Simulation summary

Mg3Ru2 (P4_132), (0 0 1) facet, slab thickness = 7.0 Å by GGA-PBE -> near-Fermi-level density of states (DOS, window half-width ≈ 0.2 eV) 0.534 states/eV per atom
ScVAlAs (Pmn2_1), (1 0 0) facet, slab thickness = 3.7 Å by GGA-PBEsol -> surface energy 1.41 J/m^2
WMoS3Te (Pm) by r²SCAN+D3(BJ) -> cell volume per atom 20.0 Å3/atom
MoVTe4 (P-6m2) by rev-vdW-DF2 -> cell length a 3.559 Å, lattice parameter c 13.78 Å
TaNbO5 (Pmm2), neutral Nb-on-Ta antisite (5-fold site), 28-atom host supercell, chemical potentials taken from the elemental phases by GGA-PBE (remark: doubtful) -> E_f 0.38 eV
CsAgCl2 (P4/nmm) by GGA-PBE -> cell volume per atom 32.9 Å3/atom; vs measured: CsAgCl2 (Cmcm): volume 29.84 Å³/atom (diffraction)
WS2, W-site vanadium in a sheet, 14.3% V doping by GGA-PBEsol -> computed maximum bandgap in the neighbourhood of the Fermi energy 1.613 eV, computed E_LUMO − E_HOMO 0.000 eV
WMo2S3Se3 (Cm) by PBE+D3(BJ) (remark: doubtful) -> average electron effective mass 0.58 mₑ
WVS4 (P-6m2) by r²SCAN -> near-Fermi-level density of states (DOS, window half-width ≈ 0.4 eV) 0.123 states/eV per atom, spin polarisation of the electronic states near the Fermi level -33.70 %, maximum local spin moment 0.965 Bohr magnetons
ordered NiGe0.5Si0.5 (P2_1/m), (0 0 1) facet, slab thickness = 5.7 Å by rev-vdW-DF2 (remark: doubtful: it includes the strain energy of another functional's geometry) -> surface energy 1.58 J/m^2
Pb2SnTiO6 (P4mm), Sn-site In, 1 in every 4 substituted by GGA-PBEsol -> cell length a 5.569 Å, lattice parameter c 4.340 Å, average bond length at the dopant site (6 nearest neighbors) 2.171 Å, ΔV_atom/V_atom 2.255 %
L12 Pd3Au (Pm-3m) by GGA-PBEsol (remark: doubtful) -> mean Fermi speed 2.547 10⁵ m/s
Sn2PtS3Se3 (Cm), neutral Se-on-S antisite (site 2 of 3), 36-atom supercell by GGA-PBEsol -> computed maximum bandgap in the neighbourhood of the Fermi energy 0.941 eV, computed E_LUMO − E_HOMO 0.941 eV
Au, (1 1 1) facet, slab thickness = 16.8 Å by DFT-LDA -> WF 5.57 eV; vs measured: work function 5.5 eV ((111) face, two-photon photoemission)
HfSn2S4Se2 (Cm) by DFT-LDA -> average electron effective mass 0.84 mₑ
Ge2PBr (Pmn2_1) by GGA-PBE -> direction-averaged hole mass m_h (harmonic mean) 0.424 mₑ
ordered Ba0.5Sr0.5TiO3 (Fm-3m) by HSE -> computed bandgap energy 3.19 eV; vs measured: Ba0.5Sr0.5TiO3 (alloy, Pm-3m): band gap 3.46 eV (film, optical absorption edge)
ordered ZnS0.5Se0.5 (P3m1), (11-20) facet, slab thickness = 4.0 Å by GGA-PBE -> electron affinity χ 3.26 eV
Bi3SbSe2Te4, sheet by GGA-PBE (remark: doubtful) -> electron affinity χ 4.17 eV
ordered In0.5Ga0.5S (R3m), freestanding sheet, 2-layer slab by PBE0@PBE -> computed bandgap energy 2.94 eV
NiFePdCo (P31m) by GGA-PBE -> computed bandgap energy 0.00 eV
LaTh3Zn2 (Fmm2), neutral La vacancy, 24-atom cell by r²SCAN+D3(BJ) -> near-Fermi-level density of states (DOS, window half-width ≈ 0.4 eV) 1.103 states/eV per atom
Sr3ZrTi2O9 (Cmmm) by RPBE -> formation energy from the elements -3.14 eV/atom
ZrSiC2 (P3m1), neutral Zr vacancy (site 1 of 3), 36-atom cell, from the pure elements by GGA-PBEsol -> E_f 7.08 eV